Computed values

r2SCAN+rVV10 run on V2AlC MAX phase (P63/mmc) finished: single-crystal elastic constant C33 = 353 GPa, single-crystal elastic constant C44 = 161 GPa, single-crystal elastic constant C66 = 134 GPa
revPBE+D3 run on calcite CaCO3 finished: lattice constant a = 5.042 Å, c = 16.992 Å [measured: a = 5.019 Å (calcite, natural grey vein calcite, minor impurities)]
r2SCAN run on diaspore (AlO(OH)) (Pnma) finished: aggregate shear modulus = 124 GPa, aggregate Young's modulus = 294 GPa, ν_iso = 0.187, single-crystal elastic constant C11 = 346 GPa, single-crystal elastic constant C12 = 93.3 GPa, single-crystal elastic constant C13 = 71.6 GPa [measured: shear modulus 117.2 GPa (by Brillouin spectroscopy, on a single crystal)]
PBE run on 7M-Ca2Ta2O7 (remark: of the electrons alone, at long wavelengths) finished: optical index n = 2.15, linear birefringence = 0.0152
HSE06 run on LiYbW2O8 (P2/c) finished: spin moment of ytterbium = 0.98 μ_B
QSGW with the vertex run on α-Al2O3 (R-3c), r²SCAN-relaxed geometry finished: calculated electronic band gap = 10.28 eV [measured: band gap 8.8 eV (α (sapphire))]
r2SCANh run on zero-dimensional perovskite Cs4PbBr6 (R-3c) finished: highest Γ phonon frequency (with NAC) = 127 cm-1
BEEF-vdW run on VAu2 (Cmcm) finished: average volume per atom = 17.5 A^3/atom [measured: volume 15.93 Å³/atom (diffraction)]